Simulation summary

With HSE, we obtain for the yttrium aluminum tungsten oxide Y11Al20WO48 (space group F222) a theoretical lowest direct bandgap of 2.25 eV.

With HSE, we obtain for the gallium tin fluoride GaSnF5 (space group C2/c) a theoretical lowest direct bandgap of 4.97 eV.

In experiments on BiTaO4 (P-1), the band gap is 3.06 eV (powder, UV-vis diffuse reflectance). With HSE, we obtain for the bismuth tantalum oxide BiTaO4 (space group P-1) a theoretical lowest direct bandgap of 4.20 eV.

Experiment gives ZnSnO3 (R3c) a band gap of 3.4 eV. Calculations on LiNbO3-type ZnSnO3 (space group R3c) with HSE yield a theoretical lowest direct bandgap of 3.13 eV and a theoretical E_g (with SOC) of 3.12 eV.

Experiment gives Ti3La2Na2O10 (I4/mmm) a band gap of 3.5 eV (powder). Calculations on Ruddlesden–Popper Ti3La2Na2O10 with HSE yield a theoretical lowest direct bandgap of 3.82 eV and a theoretical E_g (with SOC) of 3.65 eV.

With HSE, we obtain for the potassium lutetium magnesium selenide KLuMgSe3 (space group Cmcm) a theoretical lowest direct bandgap of 3.44 eV and a theoretical E_g (with SOC) of 3.26 eV.

Calculations on the sodium aluminum iodide NaAlI4 (space group Pnma) with HSE yield a theoretical lowest direct bandgap of 4.51 eV and a theoretical E_g (with SOC) of 4.28 eV.

Calculations on Al3ErBaSiO3N4 (space group P6_3mc) with HSE (remark: 4f levels left out) yield a theoretical lowest direct bandgap of 3.90 eV and a theoretical E_g (with SOC) of 3.88 eV.